ScBi3As4 [Pc] | r2SCAN+rVV10 | enthalpy of formation: -0.4 eV atom⁻¹
Zr2OSe3 [C2/m] | r2SCAN+rVV10 | magnetization M: 0.0 Bohr magnetons per atom
Bi2IrO5 [C2/c] | r2SCAN meta-GGA | enthalpy of formation: -1.1 eV atom⁻¹
ThMnCoSn2 [P4/nmm], (101) face | r2SCAN meta-GGA | surface formation energy: 1.1 J/m²
ordered GeSe0.75S0.25 [P-1] | HSE06 hybrid DFT | computed E_gap: 1.4 eV; vs experiment: GeSe0.75S0.25 (alloy, Pnma): band gap = 1.27 eV (nanostructure, diffuse reflectance)
ordered In0.5Ga1.5O3 [Cm] | r2SCAN meta-GGA | magnetization M: 0.0 Bohr magnetons per atom
FeGe2 [C2/m] | r2SCAN meta-GGA | magnetization M: 0.0 Bohr magnetons per atom
Al2Ti3O5 [P2_1/m] | r2SCAN+U | crystal density: 4.47 g/cm^3 | energy relative to competing phases: 64 meV atom⁻¹
Ba2Sr2BeO5 [P2_12_12_1] | r2SCAN+rVV10 | computed E_gap: 3.7 eV
VO2(B) [C2/m] | HSE06 hybrid DFT | average volume per atom: 11 A^3/atom; vs experiment: volume = 11.42 Å³/atom (diffraction)
GaSn3Sb [C2/m], (60-1) surface | r2SCAN+rVV10 | E_vac − EF: 4.5 eV
InTi2RuO5 [Cmcm] | r2SCAN+U | magnetization M: 0.0 Bohr magnetons per atom
SrTa3O6 [Immm] | r2SCANh | magnetization M: 0.0 Bohr magnetons per atom
ScHfSi [I4/mmm] | r2SCAN meta-GGA | site magnetic moment (max.): 0.14 Bohr magnetons | saturation magnetic polarisation Js: 0.07 T | absolute spin polarisation at the Fermi level: 3 % | energy by which FM order is favored over the best competing order: 6 meV per magnetic atom
Ca2Sc2O5 [P-1] | r2SCAN meta-GGA | enthalpy of formation: -3.5 eV atom⁻¹
CaTi4O9 [P4/n] | HSE06 hybrid DFT | computed smallest valence-to-conduction band separation at the same k-point: 4.37 eV